Simulation summary

Compound, Space group, Method, Mean atomic volume [Å^3/atom], measured
monoclinic YCCl, "P2_1/c, monoclinic", r²SCAN+rVV10, 19.9, -
monoclinic RbPF6, "C2/c, monoclinic", PBE, 16.9, -
corderoite (Hg3S2Cl2), "I2_13, cubic", PBE, 27.8, volume = 25.52 Å³/atom (diffraction)
trigonal LaFe5O12, "P-31m, trigonal", r2SCAN, 10.5, -